Calculated properties

With r2SCAN, we obtain for BaCaSn2Ge2 (P-3m1) an average volume per atom of 29.2 Å³ per atom. With r2SCAN, we obtain for Zn3ScN3 (P63/mmc) an average volume per atom of 11.4 Å³ per atom. With r2SCAN, we obtain for triphosphorus pentanitride (P21/c) an average volume per atom of 10.9 Å³ per atom. When P3N5 (Imm2) is measured, the volume is 9.25 Å³/atom (diffraction). Calculations on LaPtNbO6 (F-43m) with r2SCAN yield an average volume per atom of 13.3 Å³ per atom. Calculations on C3Sb4 (P321) with r²SCAN+rVV10 yield an average volume per atom of 22.9 Å³ per atom. Calculations on CuAl3Te5 (P1) with BEEF-vdW yield an average volume per atom of 31.1 Å³ per atom. With r²SCAN+rVV10, we obtain for GaNbWS5 (P1) an average volume per atom of 19.5 Å³ per atom. Calculations on Si2Se3 (P63/mmc) with r²SCAN+rVV10 yield an average volume per atom of 20.8 Å³ per atom. Calculations on CaAuO2 (Pmmm) (no spin) with r2SCAN yield an average volume per atom of 14.6 Å³ per atom. With r2SCAN, we obtain for VRu3Si2 (P-3m1) an average volume per atom of 12.7 Å³ per atom. With r²SCAN+U, we obtain for PrCuO3 (Pnma) an average volume per atom of 11.4 Å³ per atom. Calculations on ZrWO5 (P-1) with r²SCAN+rVV10 yield an average volume per atom of 12.1 Å³ per atom. With r2SCAN, we obtain for LiFe6Ge4 (R-3m) an average volume per atom of 13.1 Å³ per atom. In the lab, LiFe6Ge4 (R-3m) shows a volume of 13.13 Å³/atom (diffraction). With r²SCAN+rVV10, we obtain for Ni2MoS5 (P3m1) an average volume per atom of 16.4 Å³ per atom. Calculations on Mg2RuO4 (P4122) with r2SCAN yield an average volume per atom of 10.8 Å³ per atom. With r²SCAN+rVV10, we obtain for AlSnAsO4 (P21/c) an average volume per atom of 15.9 Å³ per atom. Calculations on BaCaAuAs2 (Cmc21) (spin-restricted) with r2SCAN yield an average volume per atom of 27.0 Å³ per atom. Calculations on TiIn2Sn (P-62m) (spin-restricted) with r2SCAN yield an average volume per atom of 22.4 Å³ per atom. Calculations on Ga2TeSe2 (Cc) with r²SCAN+rVV10 yield an average volume per atom of 27.0 Å³ per atom. As measured, Ga2TeSe2 (I41md) has a volume of 28.26 Å³/atom (diffraction). Calculations on nickel oxyhydroxide (Cm) with r²SCAN+rVV10 yield an average volume per atom of 8.0 Å³ per atom. With r2SCAN, we obtain for FrK2As (P-3m1) an average volume per atom of 42.3 Å³ per atom. With r2SCAN, we obtain for MoRu3 (P63/mmc) an average volume per atom of 14.0 Å³ per atom. Calculations on LaGaAl (P63/mmc) with r2SCAN yield an average volume per atom of 24.7 Å³ per atom. With r²SCAN+rVV10, we obtain for Sr4SnTe5 (I4) an average volume per atom of 36.3 Å³ per atom. Calculations on Y11Sb5O28 (Pm) with r2SCAN yield an average volume per atom of 13.3 Å³ per atom. With r²SCAN+rVV10, we obtain for GeNbSbO5 (P21/c) an average volume per atom of 14.0 Å³ per atom. With r2SCAN, we obtain for Mn3MoN4 (Amm2) an average volume per atom of 9.7 Å³ per atom. With r2SCAN, we obtain for Co4NiB (Cmcm) an average volume per atom of 10.0 Å³ per atom. With r2SCAN, we obtain for CaTa2S6 (P21/c) (spin-restricted) an average volume per atom of 22.7 Å³ per atom. With HSE06, we obtain for B3P3N8 (P31c) an average volume per atom of 8.3 Å³ per atom. With r2SCAN, we obtain for dicobalt nitride (Cmmm) an average volume per atom of 9.4 Å³ per atom. As measured, Co2N (Pnnm) has a volume of 9.52 Å³/atom (diffraction). Calculations on LaGa3O3 (Pmma) with r2SCAN yield an average volume per atom of 17.8 Å³ per atom.